When Ga3BN2Sb2 (Pm) is calculated with r²SCAN+D3(BJ), the calculated bandgap is 0.00 eV.
We ran DFT-PBEsol on β-AlPt and found that its calculated bandgap is 0.00 eV. As measured, AlPt (cubic chiral B20 (FeSi type), P213) has a band gap of 0 eV (metallic, no gap).
We ran DD-RSH-CAM on LuAgO2 (P63/mmc) and found that its calculated bandgap is 4.32 eV.
When Mg2ZrGeN4 (P2/m) (on the lattice of Mg2ZrSnN4) is calculated with DFT-HSE06, the calculated bandgap is 1.20 eV.
We ran DFT-HSE06 on monoclinic SnK₂SeTe (P2₁/m) (uniaxial strain ε = +1.5% along [010]) and found that its calculated bandgap is 1.22 eV.
When orthorhombic Ni₂PtFe₃ (Cmmm) is calculated with WC, the calculated bandgap is 0.00 eV.
We ran DFT (LDA) on monoclinic C₇H₈S (P2₁) (+3.6% (010) biaxial strain) and found that its calculated bandgap is 3.27 eV.
We ran DFT-r2SCAN on Ga7AlAs2Sb6 (Pm) (+0.8% biaxial strain in the (001) plane) (remark: doubtful: the gap is so narrow that the bands may be crossed or inverted) and found that its calculated bandgap is 0.04 eV.
When trigonal Pt₂Fe₃ (P3̄m1) (fixed Fe₃Ni₂ cell) is calculated with PBEsol+DMFT, the calculated bandgap is 0.00 eV.
When cubic CSe₂ (Pa3̄) (at a pressure of 2 GPa) is calculated with HSE06+D3, the calculated bandgap is 2.96 eV.
We ran DFT-PBEsol on tetragonal Sn₃SeTe₂ (I4/mmm) (at a pressure of 2 GPa) and found that its calculated bandgap is 0.00 eV.
When triclinic MgLi₂I₄ (P1̄) is calculated with evGW0@PBEsol, the calculated bandgap is 4.15 eV.
When tetragonal GaCd₂AgS₄ (I4̄2m) is calculated with DFT-PBEsol, the calculated bandgap is 0.84 eV. Experimentally, GaCd2AgS4 (Pmn21) has a band gap of 2.15 eV (300 K).
When monoclinic GaNbTiC (Pm) is calculated with MVS, the calculated bandgap is 0.00 eV.
When triclinic C₁₈H₁₂N₄ (P1̄) (at a pressure of 2 GPa) is calculated with HISS, the calculated bandgap is 2.38 eV.
When orthorhombic AlNbHf₂ (Cmcm) (uniaxial strain ε = -1% along [001]) is calculated with TASK, the calculated bandgap is 0.00 eV.
When orthorhombic Au₃W (Pmmn) is calculated with DFT (LDA), the calculated bandgap is 0.00 eV.
When orthorhombic HgCd₃Te₄ (Fmm2) is calculated with DFT-HSE06, the calculated bandgap is 1.08 eV. Experiment gives Cd0.75Hg0.25Te (alloy, F-43m) an optical gap of 1.03 eV (film, electrodeposited, annealed at 300 C, optical absorption).
We ran DFT-HSE06 on trigonal Zn₂Au₂Ba₃P₄ (P3̄m1) (at a pressure of 8 GPa) and found that its calculated bandgap is 0.00 eV.
We ran evGW0@r²SCAN on hexagonal Na₃Ba₃As₂Bi (P6̄2m) and found that its calculated bandgap is 1.59 eV.
When rhombohedral BiFeO3 (R3c) (+1% biaxial strain in the (11-20) plane) is calculated with HISS, the calculated bandgap is 4.29 eV.
We ran DFT (LDA) on trigonal Pt₂Hf₂S₃Se₅ (P3m1) (uniaxial strain ε = -1% along [11̄00]) and found that its calculated bandgap is 0.25 eV.
We ran DFT-PBEsol on K2CdGeSe3S (Cm) and found that its calculated bandgap is 1.79 eV.
We ran DFT-r2SCAN on monoclinic NiIr₅ (Pm) (at a pressure of 4 GPa) and found that its calculated bandgap is 0.00 eV.
We ran PBE0 on Li3NbS2Se2 (Cmm2) and found that its calculated bandgap is 4.15 eV.
We ran DFT-HSE06 on triclinic Sn₄Hg₄PNAs₆ (P1) (remark: doubtful: the k-points may have missed a band edge, or a crossing of bands) and found that its calculated bandgap is 0.17 eV.
When tetragonal Y₄CGa₂ (I4/mmm) (fixed Y₄CSn₂ cell) is calculated with DFT-HSE06, the calculated bandgap is 0.00 eV.
We ran DFT-HSE06 on tetragonal Co₅V₄Sb₅ (I4̄) and found that its calculated bandgap is 1.34 eV.
When triclinic C₈H₂₈F₆N₂O₄V₂ (P1̄) is calculated with HSE06+D3(BJ), the calculated bandgap is 4.51 eV.
When rhombohedral AlRhSr₂ (R3m) is calculated with DFT-HSE06, the calculated bandgap is 0.00 eV.
We ran DFT-HSE06 on LuSbO4 (P21/c) and found that its calculated bandgap is 4.36 eV.
When In6GaP4As3 (R3m) is calculated with DFT-HSE06, the calculated bandgap is 0.81 eV.